Simulation summary

NaBeH3 (space group P2_12_12_1) / HSE06 (remark: without LO-TO splitting) / maximum zone-center phonon frequency (no LO-TO splitting): 1884 cm^-1
LiHgB3O6 (space group P21/c) / HSE06 (remark: without LO-TO splitting) / maximum zone-center phonon frequency (no LO-TO splitting): 1578 cm^-1
Cu3VSe4 (space group Pmn21) / r2SCAN (remark: without LO-TO splitting) / maximum zone-center phonon frequency (no LO-TO splitting): 370 cm^-1 [expt.: Cu3VSe4 (P-43m): highest zone-centre phonon 343.3 cm⁻¹ (nanostructure, Raman)]
Li2GeF6 (space group Fm-3m) / HSE06 (remark: without LO-TO splitting) / maximum zone-center phonon frequency (no LO-TO splitting): 656 cm^-1
InTiNbN4 (space group Ima2) / r2SCAN (remark: without LO-TO splitting) / maximum zone-center phonon frequency (no LO-TO splitting): 858 cm^-1
KTlTe2 (space group P-6m2) / r²SCAN+rVV10 (remark: without LO-TO splitting) / maximum zone-center phonon frequency (no LO-TO splitting): 177 cm^-1
Na4SiO4 (space group P-1) / r2SCAN (remark: without LO-TO splitting) / maximum zone-center phonon frequency (no LO-TO splitting): 940 cm^-1
Cs2InF5 (space group Cmmm) / r2SCAN (remark: without LO-TO splitting) / maximum zone-center phonon frequency (no LO-TO splitting): 534 cm^-1